Calculated properties

compound & space group & case & functional & remark & result & lab value \\
\hline
tetragonal Mg$_{3}$Pb$_{3}$S$_{2}$Se$_{4}$ & P4mm, #99 & - & PET-MAD-S 1.6 (machine-learned potential) & - & lowest zone-centre optic mode frequency (negative when imaginary) -126.4 cm-1 & - \\
tetragonal WSi2 & I4/mmm & -1.5% biaxial strain in the (100) plane & DFT (PBEsol) & without LO-TO splitting & highest phonon wavenumber at q = 0 (without LO–TO splitting) 474 cm-1 & WSi2 (I4/mmm): highest zone-centre phonon = 450 cm⁻¹ (film, Raman scattering) \\
cubic ordered BaTe$_{0.75}$Se$_{0.25}$ & Pm-3m, #221 & - & GW (G0W0@PBE) & - & computed E$_{g}$^dir 2.533 eV & - \\
cubic OsV$_{6}$Ge & Pm-3, #200 & - & DFT (PBE) & - & mean atomic volume 13.7 Å3/atom & - \\
trigonal ScBN$_{2}$ & P3m1, #156 & - & MACE-MPA-0 (machine-learned potential) & - & mean atomic volume 9.9 Å3/atom & - \\
orthorhombic Ti$_{2}$NbZrO$_{8}$ & C222, #21 & +1.6% biaxial strain in the (010) plane & DFT (LDA) & doubtful & largest local spin magnetic moment μ$_{spin}$ 0.000 Bohr magnetons & - \\
Co3Ni3Cd2N2 & Pmmm & +4.5% uniaxial strain along [100], other dimensions held & DFT (r2SCAN) & - & N(E) within ~0.2 eV of E$_{F}$ 0.468 states/eV per atom; spin polarization near E$_{F}$ -57.74 %; largest local spin magnetic moment μ$_{spin}$ 1.447 Bohr magnetons & - \\
hexagonal AlNbTiC & P-6m2, #187 & +3% uniaxial strain along [0001] & DFT (PBEsol) & - & lowest zone-centre optic mode frequency (negative when imaginary) 83.13 cm-1 & - \\
γ-Nb4N3 & I4/mmm & -0.8% biaxial strain in the (001) plane & DFT (PBE) & - & computed band gap 0.00 eV & unstrained Nb4N3 (tetragonal, I4/mmm): band gap = 0 eV (a metal, no gap) \\
tetragonal Ga$_{4}$NP$_{3}$ & P-4m2, #115 & - & PBE0@PBE & - & computed band gap 1.92 eV & - \\
antiperovskite InY$_{3}$C & - & -2.4% biaxial strain in the (110) plane & DFT (r2SCAN) & - & density 5.703 g/cm^3; average nearest-neighbor distance 2.616 Å; shortest In–neighbor distance in the first coordination shell 3.395 Å; longest In bond length in the first coordination shell 3.516 Å; (110) out-of-plane strain 1.079 % & - \\
orthorhombic SnAuNi$_{2}$ & Cmcm, #63 & +2.4% uniaxial strain along [100] & PET-MAD-S 1.6 (machine-learned potential) & - & E$_{strained}$ − E$_{unstrained}$ 0.570 meV/atom; uniaxial stress (+ tensile, − compressive) 0.495 GPa & - \\
monoclinic WHfSi$_{2}$O$_{8}$ & C2/m, #12 & - & PBE+D3(BJ) & doubtful & unit cell dimension a 14.83 Å & - \\
monoclinic Ge$_{9}$SnSi$_{2}$ & Cm, #8 & +3% uniaxial strain along [010] & optB88-vdW & - & E$_{strained}$ − E$_{unstrained}$ 7.117 meV/atom; uniaxial stress (+ tensile, − compressive) 3.043 GPa & - \\
Zn3SSeTe & P3m1 & under biaxial strain of -0.75% in the (0001) plane & DFT (PBE) & - & mean atomic volume 24.1 Å3/atom & - \\
ScTaO4 & P-4m2 & at 4.5 GPa & PET-OMat-S (machine-learned potential) & - & mean atomic volume 10.6 Å3/atom & - \\
trigonal WTaC$_{2}$ & P3m1, #156 & -1.2% uniaxial strain along [1-100] & DFT (r2SCAN) & doubtful & E$_{strained}$ − E$_{unstrained}$ 0.865 meV/atom & - \\
trigonal AlSrSiH & P3m1, #156 & - & DFT (r2SCAN) & - & bulk modulus B$_{0}$ 56 GPa & - \\
cubic Ru$_{2}$NbTi & Fm-3m, #225 & at 10 GPa & SevenNet-0 (machine-learned potential) & - & lowest zone-centre optic mode frequency (negative when imaginary) 83.39 cm-1 & - \\
monoclinic TiTaHf$_{2}$O$_{8}$ & Pm, #6 & - & MACE-MPA-0 (machine-learned potential) & - & mean atomic volume 11.0 Å3/atom & - \\
hexagonal SiO$_{2}$ (silica) & P6$_{3}$22, #182 & at 2 GPa & HSE06@PBE & - & computed band gap 7.34 eV & SiO2 (amorphous) at ambient pressure: band gap = 9.3 eV (photoconductivity) \\
rock-salt zirconium nitride & Fm-3m, #225 & - & DFT (r2SCAN) & - & bulk modulus B$_{0}$ 265 GPa & bulk modulus = 248 GPa \\
orthorhombic ordered Hf$_{0.5}$Zr$_{0.5}$O$_{2}$ & Cmmm, #65 & +1% biaxial strain in the (001) plane & DFT (PBE) & without LO-TO splitting & highest phonon wavenumber at q = 0 (without LO–TO splitting) 746 cm-1 & - \\
orthorhombic WNb & Cmmm, #65 & -0.75% uniaxial strain along [010] & optB88-vdW & - & computed band gap 0.00 eV & - \\
rhombohedral MnNb & R-3m, #166 & - & revPBE & doubtful: it includes the strain energy of another functional's geometry & E$_{f}$ 0.29 eV/atom & - \\
ZnO & P4/mmm & - & rev-vdW-DF2 & - & mean atomic volume 14.4 Å3/atom & ZnO (P63mc): volume = 11.80 Å³/atom (diffraction) \\
orthorhombic ordered In$_{0.25}$Ga$_{0.25}$Al$_{0.5}$P$_{0.75}$As$_{0.25}$ & Amm2, #38 & Amm2 order with 50% unlike pairs & HSE06@PBE & - & computed band gap 1.77 eV & - \\
monoclinic Pt$_{2}$Mn$_{9}$Y$_{2}$Dy & C2/m, #12 & - & DFT (PBE) & - & unit cell dimension a 15.27 Å; b lattice parameter 4.034 Å; unit-cell edge length c 9.105 Å; lattice angle β of the conventional cell 126.4 ° & - \\
hexagonal Co$_{3}$YB$_{2}$ & P6/mmm, #191 & - & LAK & - & N(E) within ~0.2 eV of E$_{F}$ 0.545 states/eV per atom & - \\
w-boron arsenide & - & - & MACE-MPA-0 (machine-learned potential) & - & elastic stiffness constant C$_{44}$ 69.34 GPa & - \\
GdN & Fm-3m & at 8 GPa & DFT (PBEsol) & - & net magnetic moment μ 3.50 μ_B/atom & GdN (Fm-3m) at ambient pressure: saturation moment per atom = 3.3 μB (0 K) \\
rhombohedral HfMg$_{2}$SiO$_{6}$ & R3, #146 & - & DFT (PBE) & - & E$_{f}$ -2.87 eV/atom & - \\